1. Au (space group Im-3m): PBEsol+D3 atomic volume 17 Å³/atom [lab value: Au (Fm-3m): volume = 16.96 Å³/atom (diffraction)]
2. Ca2AgN (space group Cmcm): SG4 formation energy -0.6 eV per atom
3. ordered MnAl$_{0.5}$In$_{0.25}$Ga$_{0.25}$ (space group P4/mmm), (1+1) SL: DFT-LDA density of electronic states g(E) within roughly 0.4 eV on either side of the Fermi level 0.567 states/eV per atom, electron spin polarization in an energy window around E$_{F}$ -36.41 %, largest local magnetic moment (spin contribution) 2.655 μB
4. Zn2C (space group Fm-3m): DFT-LDA formation energy 0.7 eV per atom
5. AgHgGa$_{2}$O$_{4}$ (space group P$\bar{6}$m2): HSE06 hybrid DFT theoretical E$_{gap}$ 0.0 eV
6. MoPdNi2Ge2 (space group P4mm): PBEsol+DMFT largest lasting magnetic moment of any d shell in the paramagnetic regime 0.273 μB, max. instantaneous d moment 1.810 μB, quasiparticle mass renormalisation 1.298
7. TiCoPdIn (space group P4/nmm): DFT (PBEsol) net magnetization 0.1 Bohr magnetons per atom
8. ordered Ta$_{0.5}$Nb$_{1.5}$CoNi (space group Cm), (2+2) SL: r2SCAN meta-GGA theoretical E$_{gap}$ 0.0 eV
9. SrMgNiPdSi$_{2}$ (space group P2/c), (2+2) SL: SevenNet-0 (machine-learned potential) atomic volume 19 Å³/atom
10. BaSr2Mg (space group P4mm): DFT (PBEsol) density of electronic states g(E) within roughly 0.4 eV on either side of the Fermi level 1.209 states/eV per atom, Hill shear modulus 8.58 GPa, Hill Young's modulus E$_{H}$ 21.40 GPa, elastic modulus C$_{11}$ 25.55 GPa, elastic modulus C$_{12}$ 4.70 GPa, elastic modulus C$_{13}$ 12.34 GPa
11. KNaTe (space group P4/nmm): HSE06 hybrid DFT photon energy at which the absorption coefficient reaches 10 μm⁻¹ 3.917 eV, reflectance R at λ = 589 nm 13.09 %, index of refraction at 589 nm 2.134, k at 589 nm 0.000, index of refraction at 193 nm 1.633, k at 193 nm 1.701
12. ZrIr$_{2}$Cu (space group P4/mmm): vdW-DF-cx (remark: doubtful: it includes the strain energy of another functional's geometry) formation energy -0.6 eV per atom
13. TaCoNiAl (space group P3m1), (3+3) SL: EAM (force field) atomic volume 14 Å³/atom
14. In$_{3}$AsSb$_{2}$ (space group F222): HSE06 hybrid DFT theoretical E$_{gap}$ 0.0 eV
15. V$_{2}$Ru$_{2}$CoNiPt$_{2}$ (space group Pmmm), (1+1) SL: r2SCAN meta-GGA atomic volume 13 Å³/atom
16. Cs2LaScCd2S6 (space group Amm2), 2 + 2 superlattice: DFT (PBEsol) atomic volume 28 Å³/atom
17. HfTaO4 (space group P2/m): rev-vdW-DF2 density of electronic states g(E) within roughly 0.4 eV on either side of the Fermi level 0.628 states/eV per atom
18. Sr$_{2}$Ag$_{2}$Pd$_{2}$ZnGe$_{3}$ (space group P$\bar{4}$m2), (1+1) SL: PET-OMAD-S (machine-learned potential) formation energy -0.5 eV per atom
19. ordered HfRuSi$_{0.5}$Ge$_{0.5}$ (space group P$\bar{6}$m2), (1+1) SL: r2SCAN meta-GGA atomic volume 16 Å³/atom
20. SmBiO$_{2}$Br$_{2}$ (space group P4mm), (1+1) SL: r2SCAN+D3(BJ) net magnetization 0.8 Bohr magnetons per atom
21. Pt$_{2}$CoNi$_{2}$Al$_{3}$ (space group R3m): HSE06 hybrid DFT (remark: doubtful: it includes the strain energy of another functional's geometry) formation energy -0.8 eV per atom
22. ReWTe$_{4}$ (space group P$\bar{3}$m1), (2+2) SL: r2SCAN+rVV10 net magnetization 0.2 Bohr magnetons per atom
23. Pb$_{3}$SnSe$_{4}$ (space group C2/m): AM05 (remark: doubtful: it includes the strain energy of another functional's geometry) formation energy -0.6 eV per atom
24. BaGaSnH (space group P3m1): HSE06 hybrid DFT average electron effective mass 0.05 m0